According to r2SCAN, Cr2P2O7 (P21/c) (on the lattice of Co2P2O7) has a largest spin moment on one atom of 3.738 μB.
At the SevenNet-l3i5 (machine-learned potential) level, MnRhTe (F4̄3m) shows a bulk modulus of 118 GPa.
According to MACE-MPA-0 (machine-learned potential), Ru₃CuGa₄ (R3̄m) has a volume of 14 Å³/atom.
According to PBEsol, NiO (Fm3̄m) (remark: not the ground state; doubtful; without LO-TO splitting) has a highest zone-center phonon frequency of 338 cm-1. Experimentally, it has a highest zone-centre phonon of 399 cm⁻¹ (at room temperature, by infrared reflectivity, on a single crystal).
At the LDA level, GaAl2P3 (Cc) (-2% uniaxial strain along [100]) shows a calculated band gap of 1.2 eV.
According to HSE06, MgTiO₃ (Cmcm) (constrained to the MgSiO₃ lattice) has a calculated band gap of 3.1 eV. As measured, unstrained MgTiO3 (geikielite, R-3) has a band gap of 3.7 eV.
According to HSE12s, Nb3Mn5Co3Zn (P3m1) has a density of states within about 0.4 eV of the Fermi level of 0.498 states/eV per atom, a spin polarisation near the Fermi level of 0.32 % and a largest spin moment on one atom of 3.764 μB.
According to r2SCAN+D3(BJ), C₄H₉PO₄Te (Pc) has a formation energy of -0.5 eV/atom.
At the PBEsol level, KSbF₆ (Fm3̄m) (+1.5% axial strain in the [001] direction) shows a mean electronic relative permittivity of 1.655, a long-wavelength refractive index (mean over directions) of 1.286 and a birefringence (extraordinary less ordinary index) of -0.002.
According to r2SCAN, LaScGeN₂O₂ (P3m1) has a formation energy of -1.8 eV/atom.
At the PET-OMAD-S (machine-learned potential) level, TlZnSbBr₆ (P312) shows a formation energy of -0.8 eV/atom.
At the r2SCAN+D3(BJ) level, NiV₂S₆ (C2/m) shows a formation energy of -0.8 eV/atom.